Simulation summary

HSE06+D3(BJ) gives SbS₂ in C2/m (initial structure: C2/m) a calculated energy gap of 1.7 eV. r2SCAN0 gives In2GaSe2S in P3m1 (+3.6% shear strain between [1-100] and [0001]) a calculated energy gap of 2.2 eV. As measured, CH4N2O (P-421m) at ambient pressure has an optical gap of 6.18 eV (optical data). HISS predicts that CH₄N₂O in P4̄2₁m (P = 3 GPa) has a calculated energy gap of 7.6 eV. HSE06 predicts that C₁₀H₂₄N₂NiO₆ in C2 (P = 1 GPa) has a calculated energy gap of 5.6 eV. PBEsol+SOC predicts that Fe₃Co₂Ni₇ in C2 has a calculated energy gap of 0.0 eV. rev-vdW-DF2 predicts that Hf₂SnSe₆ in P3̄1m has a calculated energy gap of 0.0 eV. HSE06 predicts that ZrMo3V2N6 in P3m1 has a calculated energy gap of 0.0 eV. TASK predicts that Sc₅AlGaN₇ in R3m ((0001) biaxial strain, ε = -1.5%) has a calculated energy gap of 1.0 eV. AK13 gives YSiTe₃ in P3̄1m a calculated energy gap of 1.6 eV. HSE06+D3(BJ) gives O (oxygen) in C2/m (P = 3 GPa) a calculated energy gap of 1.8 eV. PBEsol gives AuSi₄As₂ in C2/m (fixed AuSi₄P₂ cell) a calculated energy gap of 0.0 eV. optPBE-vdW predicts that Pt5CuP in P4/mmm has a calculated energy gap of 0.0 eV.